First-principles data

Bi2(SO4)2(S2O3) [Cc, No. 9] / HSE / calculated smallest direct gap 4.88 eV / calculated E_gap with SO coupling 3.76 eV
intermetallic BaMgPt [P4/nmm, No. 129] / r²SCAN / theoretical density 7.27 g/cm3 / energy relative to competing phases -20 meV/atom / E_coh 3.90 eV per atom / electronic density of states at the Fermi level N(EF) 0.28 per eV per atom
Cs3LuH6 [P-1] / HSE / formation energy from the elements -0.3 eV per atom
skutterudite IrSb3 / HSE / calculated smallest direct gap 0.73 eV / calculated E_gap with SO coupling 0.74 eV
W2Pt2C [P63/mmc], (0001) surface / r²SCAN / work function Φ 5.0 eV
Sn2GeSi [I-42d, No. 122] / HSE / volume per atom 28 Å³/atom
GaAl2N3 [Cmc21] / HSE / calculated VBM–CBM gap 4.8 eV [measured: GaAl2N3 (alloy, P63mc): band gap = 4.87 eV (film, optical transmittance and reflectance)]
cesium copper tantalum sulfide (CsCu2TaS4) [Ama2, No. 40], (010) face / HSE06, as a correction to r2SCAN+rVV10 / ionization energy (HSE06) 4.92 eV / hybrid-functional (HSE06) electron affinity at the most stable facet 1.76 eV
Pd9Au2Hg2SnSb2 [Cmmm] / r²SCAN / net magnetic moment μ 0.0 μB/atom
Li2MgGeSe4 [P2_1, No. 4] / r2SCAN+rVV10 / formation energy from the elements -1.0 eV per atom
ZrWTeO8 [C2, No. 5] / r²SCAN / net magnetic moment μ 0.0 μB/atom
Cs5AsS4 [Cmc2_1, No. 36] / HSE06+D3 / calculated smallest direct gap 2.79 eV / calculated E_gap with SO coupling 2.70 eV / theoretical density 3.96 g/cm3 / energy relative to competing phases 75 meV/atom